Computed values

r2SCAN gives Rb2MgZnF6 (P4/mmm) a lattice constant a of 5.773 Å and a lattice constant c of 4.078 Å. r²SCAN+D3(BJ) gives trigonal Pt<sub>2</sub>PdSe<sub>6</sub> (P-31m, trigonal) a lattice constant a of 6.487 Å, a lattice constant c of 5.012 Å, a density of 8.822 g/cm³, a mean distance to the nearest neighbour of 2.514 Å and a mean spacing of the layers of 5.012 Å. r2SCAN gives a Sr substitutional on La (Sr<sub>La</sub>) in cubic lanthanum stannate (Fd-3m, cubic) (1 in 8) a lattice constant a of 10.73 Å, a mean distance from the doped site to its 8 nearest neighbours of 2.617 Å and a change in volume per atom of 0.196 %. In experiments on Rb2HgSnTe4 (I-42m), a = 8.766, c = 7.353 Å (100 K, diffraction). PBEsol predicts that Rb2HgSnTe4 (I-42m) has a lattice constant a of 8.754 Å and a lattice constant c of 7.369 Å. r2SCAN gives tetragonal Cu<sub>6</sub>TaVTe<sub>8</sub> (P-4m2, tetragonal) a lattice constant a of 8.391 Å and a lattice constant c of 5.932 Å. Experimentally, YSi2 (I41/amd) has a = 4.04, c = 13.42 Å (alpha-ThSi2 type). r2SCAN gives ThSi2-type YSi2 (I41/amd) a lattice constant a of 3.996 Å and a lattice constant c of 14.40 Å. PBEsol gives Li3LaAg4 (C2/m) a lattice constant a of 7.809 Å, a lattice constant b of 4.507 Å, a lattice constant c of 9.028 Å, a density of 6.452 g/cm³, a mean distance to the nearest neighbour of 2.698 Å and a mean distance from Ag to its 10 nearest neighbours of 2.875 Å. r2SCAN gives a Sn substitutional on In (Sn<sub>In</sub>) (site 1 of 4) in triclinic In<sub>2</sub>Ga<sub>2</sub>PAs<sub>3</sub> (P1, triclinic) (1 in 8) a lattice constant a of 4.138 Å, a lattice constant b of 7.221 Å, a lattice constant c of 13.64 Å, a mean distance from the doped site to its 4 nearest neighbours of 2.640 Å and a change in volume per atom of 1.042 %. r2SCAN gives Sn substituting for Ga (next to 1 N) in Ga7AlN5As3 (P3m1) (1 in 14) a lattice constant a of 7.069 Å, a lattice constant c of 5.725 Å, a mean distance from the doped site to its nearest neighbour of 2.081 Å and a change in volume per atom of 2.726 %. r2SCAN predicts that Mg substituting for Au (next to 2 S) in BaAu2SiS3Se (P1) (25% Mg) has a lattice constant a of 6.765 Å, a lattice constant b of 6.228 Å, a lattice constant c of 6.419 Å, a mean distance from the doped site to its 2 nearest neighbours of 2.582 Å and a change in volume per atom of -3.560 %. HSE06 predicts that orthorhombic Li<sub>2</sub>TlCl<sub>3</sub> (Immm, orthorhombic) has a lattice constant a of 4.158 Å, a lattice constant b of 5.238 Å, a lattice constant c of 12.60 Å, a density of 3.929 g/cm³, a mean distance to the nearest neighbour of 2.570 Å and a shortest distance between two atoms of 2.408 Å. r2SCAN predicts that a Nb substitutional on Ti (Nb<sub>Ti</sub>) in cubic Ti<sub>2</sub>Rh<sub>6</sub>B (Fm-3m, cubic) (1 in 8) has a lattice constant a of 7.845 Å, a mean distance from the doped site to its 12 nearest neighbours of 2.774 Å and a change in volume per atom of 0.394 %.